First-principles data

We ran PBEsol on ordered Zr0.5Ti0.5Zn2 (space group No. 216) and found that its lowest zone-centre optic mode frequency (negative when imaginary) is 104.0 cm^-1.

When PdPtZn10 (space group No. 12) is calculated with HSE06, the lowest zone-centre optic mode frequency (negative when imaginary) is 65.64 cm^-1.

We ran r2SCAN on MgMnNi4Au2N2 (space group No. 139) (remark: not the ground state) and found that its net magnetization is 0.37 Bohr magnetons per atom.

We ran PBEsol on Mg2AsN3 (space group No. 36) and found that its static dielectric constant is 9.1.

We ran SevenNet-l3i5 (machine-learned potential) on CsNa2ScP2O8 (space group No. 164) and found that its atomic volume is 14.2 Å³/atom.

In the lab, unstrained ZnIn2Se4 (alloy, I-42m) shows a smallest direct gap of 1.82 eV. We ran HISS on ZnIn2Se4 (space group P-42m) (-2% biaxial strain in the (001) plane) and found that its calculated minimum direct band gap is 2.339 eV, its strain energy is 4.158 meV/atom and its average in-plane stress (tensile positive) is -1.278 GPa.

When VFe2Ni (space group No. 123) (P = 2.5 GPa) is calculated with PET-OMat-S (machine-learned potential), the atomic volume is 11.2 Å³/atom.

We ran PBEsol on RbSrBiBr6 (space group No. 149) (remark: without LO-TO splitting) and found that its maximum zone-center phonon frequency (no LO-TO splitting) is 158 cm^-1.

When ZnPb5Se6 (space group C2/m) is calculated with PBEsol, the θ_D^el is 172.9 K.

We ran DD-RSH-CAM on ordered Hg0.25Zn0.25Cd0.5S0.25Se0.75 (space group No. 8) and found that its calculated energy band gap is 1.55 eV.

We ran r2SCAN on CuCdSn2Sb4 (space group No. 82) and found that its heat of formation is 0.00 eV atom⁻¹.

As measured, ScN (Fm-3m) has a highest zone-centre phonon of 340.7 cm⁻¹ (film, spectroscopic ellipsometry). When rock-salt ScN (space group Fm-3m) is calculated with PBEsol (remark: without LO-TO splitting), the maximum zone-center phonon frequency (no LO-TO splitting) is 304 cm^-1.